Sn4Ag2NiPd (No. 164) was studied in DFT (PBEsol), where its volume equals 20.1 Å^3/atom.
wurtzite BP was studied in WC, where its volume equals 11.6 Å^3/atom. In the lab, BP (F-43m) shows a volume of 11.68 Å³/atom (diffraction).
Within vdW-DF2, PbSnGe2 (No. 160) is found to have a volume of 35.8 Å^3/atom.
Within DFT (PBE), ScLiAg2Cl6 (No. 225) (at 1.5 GPa) is found to have a volume of 22.9 Å^3/atom.
Within DFT (PBE), Sc5N4P (No. 12) (-1.5% uniaxial strain along [010]) is found to have a volume of 12.9 Å^3/atom.
InGaAl2Se6 (R3) (-1% uniaxial strain along [11-20]) was studied in DFT (PBEsol), where its volume equals 21.7 Å^3/atom.
Within DFT (PBEsol), Ti5HfCN5 (P3m1) is found to have a volume of 9.8 Å^3/atom.
YSc2InN4 (P4/mmm) was studied in SevenNet-0 (machine-learned potential), where its volume equals 12.8 Å^3/atom.
MnK3F6 (No. 2) was studied in PBE+U, where its volume equals 17.4 Å^3/atom.
rock salt KF (-2% uniaxial strain along [001]) was studied in r2SCAN+D3(BJ)-ATM, where its volume equals 18.3 Å^3/atom. Measurements on unstrained KF (Fm-3m) find a volume of 19.11 Å³/atom (diffraction).
Within DFT (PBE), Ni2PtGeSi2 (No. 25) is found to have a volume of 13.5 Å^3/atom.
Within r2SCAN meta-GGA, Zr2CaSrO6 (No. 123) is found to have a volume of 14.1 Å^3/atom.
Al2ScLaO6 (No. 44) was studied in r2SCAN meta-GGA, where its volume equals 10.3 Å^3/atom.
Cd3S2Se (No. 164) (+0.5% biaxial strain in the (10-10) plane) was studied in DFT (PBEsol), where its volume equals 20.7 Å^3/atom.
Cd4SSeTe2 (No. 6) (at 2 GPa) was studied in Stillinger-Weber (force field), where its volume equals 28.8 Å^3/atom.
Sc2YLaO6 (No. 123) was studied in DFT (PBE), where its volume equals 13.2 Å^3/atom.
Within DFT (PBEsol), L12 Au3Ni (Pm-3m) (at 4 GPa) is found to have a volume of 15.3 Å^3/atom.
FeKF3 (No. 123) was studied in MACE-MPA-0 (machine-learned potential), where its volume equals 15.0 Å^3/atom. In experiments on FeKF3 (Pm-3m), the volume is 13.98 Å³/atom (diffraction).
Within r2SCAN meta-GGA, RuCo2PtSi8 (Pmmm) is found to have a volume of 13.8 Å^3/atom.
Within GFN1-xTB (tight binding), AgW6 (No. 69) (+0.8% biaxial strain in the (100) plane) is found to have a volume of 17.5 Å^3/atom.
SnSi3Ge4 (No. 8) was studied in GFN1-xTB (tight binding), where its volume equals 24.1 Å^3/atom.
Ga2PAs (No. 115) was studied in DFT-LDA, where its volume equals 20.9 Å^3/atom.
ZrAl2SrO6 (No. 44) was studied in rigid-ion Morse (force field), where its volume equals 10.5 Å^3/atom.
Within SevenNet-l3i5 (machine-learned potential), LiTaO3 (Amm2) is found to have a volume of 12.6 Å^3/atom. Experiment gives LiTaO3 (R3c) a volume of 10.56 Å³/atom (diffraction).
Within DFT (PBEsol), AlBiO3 (No. 167) is found to have a volume of 10.7 Å^3/atom.
ZrHfSe4 (No. 115) was studied in WC, where its volume equals 23.4 Å^3/atom.
Within DFT (PBE), GeSi3O8 (No. 10) is found to have a volume of 8.5 Å^3/atom.
Within DFT (PBEsol), TiCs3F7 (No. 127) is found to have a volume of 19.5 Å^3/atom. In experiments on it, the volume is 20.60 Å³/atom (diffraction).
L10 PdFe (No. 123) (no spin) was studied in DFT (PBEsol), where its volume equals 12.3 Å^3/atom.
SiGe (No. 40) (-0.8% uniaxial strain along [100]) was studied in GFN1-xTB (tight binding), where its volume equals 23.0 Å^3/atom.
Mn4K2O9 (No. 84) was studied in PBE+U, where its volume equals 15.9 Å^3/atom.
Within MS2, Mo4WZrN6 (No. 156) (at 8 GPa) is found to have a volume of 10.1 Å^3/atom.